compound; symmetry; case; measured; theory; remark; result
ordered Cd0.5Zn0.5Se; No. 160; -; -; DFT (PBEsol); -; lowest optical phonon at the zone centre (negative if imaginary) 41.12 cm⁻¹
AgAsHgS3; No. 9; -; -; r2SCAN meta-GGA; -; electron effective mass 0.65 electron masses
ordered Mg0.5Zn0.5Se; No. 156; -; -; PET-OMat-S (machine-learned potential); without LO-TO splitting; highest zone-center phonon 280 cm⁻¹
MgS2SeZn2; No. 156; -; -; DFT (PBEsol); -; electron effective mass 0.15 electron masses
O5Ta2; No. 55; +3.6% shear deformation between [100] and [010]; -; DFT (PBEsol); -; "mean distance to the nearest neighbour 1.864 Å; shortest distance from O to its first shell of neighbours 1.816 Å; longest distance from O to its first shell of neighbours 2.049 Å"
C2TiV; No. 166; -; -; DFT (PBEsol); -; volume 9.3 Å³ per atom
ordered Mg0.5Cd0.5SnO2; No. 38; -; -; HSE06 hybrid DFT; -; theoretical band gap 0.66 eV
O6Si2Ti; No. 5; (100) plane strained biaxially by +0.5%; -; DFT (PBE); doubtful; hole mass (harmonic mean over directions) 2.992 m_e
HfFe2; Fd-3m; spins ferromagnetic; -; r2SCAN meta-GGA; -; "density of states within about 0.2 eV of the Fermi level 0.488 states/eV per atom; spin polarisation near the Fermi level 2.51 %; largest spin moment on one atom 2.232 μB"
As4Sn3; No. 215; -; -; revTPSS; -; bulk modulus 41 GPa
MnZn; Pm-3m; -1% biaxial strain in the (110) plane; unstrained Mn0.50Zn0.50 (alloy, β1, CsCl type, Pm-3m): ordered moment = 3.4 μB (for Mn, canted, total Mn moment, neutron diffraction); WC; -; "density of states within about 0.2 eV of the Fermi level 0.488 states/eV per atom; mean Fermi velocity 2.915 10⁵ m/s; spin polarisation near the Fermi level -52.19 %; largest spin moment on one atom 2.847 μB; energy relative to the unstrained cell 1.768 meV/atom; mean in-plane stress, positive in tension -2.863 GPa"
hexagonal WSi2; P6222; -1.5% biaxial strain in the (0001) plane; unstrained WSi2 (I4/mmm): volume = 13.48 Å³/atom (diffraction); DFT (PBE); -; volume 13.3 Å³ per atom
MoO9W2; No. 65; -; -; HSE06@PBE; -; theoretical band gap 1.78 eV
La2O6RuSc; No. 87; -; -; DFT (PBEsol); -; "density 6.933 g/cm³; mean distance to the nearest neighbour 2.105 Å; lattice constant a 5.557 Å; lattice constant c 8.064 Å; mean distance from the Sc site to its 6 nearest neighbours 2.045 Å"
ordered Mg0.5Zn0.5O; No. 166; ε = -3% along [0001], all other strain components zero; Mg0.5Zn0.5O (alloy): band gap = 4.5 eV (film); GW (G₀W₀@PBE); -; theoretical band gap 4.85 eV
AlLaO4Sr; No. 107; -; -; MACE-MPA-0 (machine-learned potential); without LO-TO splitting; highest zone-center phonon 617 cm⁻¹
MoNbO8TiV; No. 8; -; -; DFT (PBE); doubtful; magnetic moment 0.06 μB per atom
InScO3; P63/mmc; -; -; PW91; -; lowest optical phonon at the zone centre (negative if imaginary) 77.39 cm⁻¹
ordered Cd0.5Zn0.5Te; No. 156; -; -; HSE06@PBE; -; theoretical band gap 1.55 eV
ordered Hf0.75Zr0.25O2; No. 25; (001) plane strained biaxially by +1.6%; -; DFT (PBE); -; "energy relative to the unstrained cell 9.432 meV/atom; mean in-plane stress, positive in tension 8.495 GPa"
CGe7; No. 156; -; -; DFT (PBEsol); -; formation energy 0.35 eV per atom
ordered Ge0.25Si0.75; No. 160; under an applied pressure of 3 GPa; Ge0.25Si0.75 (diamond-type random alloy, Fd-3m): highest zone-centre phonon = 502 cm⁻¹ (film, 300 K, Raman scattering); Tersoff (force field); without LO-TO splitting; highest zone-center phonon 540 cm⁻¹
Hf3Se4Te2; No. 164; in the Pt3Se4Te2 lattice; -; rev-vdW-DF2; -; theoretical band gap 0.00 eV
HfO6Sc2Sr; No. 44; (001) plane strained biaxially by -0.75%; -; DFT (PBEsol); -; electron effective mass 1.29 electron masses
calcite-type SrCO3; R-3c; -1.5% uniaxial strain along [1-100]; -; DFT (PBEsol); -; theoretical smallest direct gap 4.828 eV
TiMo4Cr3N8; P3m1; -; -; MACE-MPA-0 (machine-learned potential); -; volume 9.4 Å³ per atom
Cl2GeI2Pb; No. 166; -; -; rev-vdW-DF2; -; volume 33.3 Å³ per atom
Si7Sn5; No. 156; -; -; SevenNet-l3i5 (machine-learned potential); -; "shear modulus (Hill average) 26.33 GPa; Young's modulus (Hill average) 68.67 GPa; elastic constant C11 93.45 GPa; elastic constant C12 37.91 GPa; elastic constant C13 39.82 GPa; elastic constant C33 103.7 GPa"
AlB3N4; No. 38; under an applied pressure of 1.5 GPa; -; DFT-LDA; -; electron effective mass 0.77 electron masses
Co4Rh11Zn; No. 10; -; -; DFT (PBE); -; magnetic moment 0.00 μB per atom
CdI2; -; sheet, in-plane εxx = εyy = -1%; -; r2SCAN meta-GGA; -; ionization energy 6.62 eV
ordered AuIn0.5Al1.5; No. 42; -; -; DFT (PBEsol); -; volume 18.2 Å³ per atom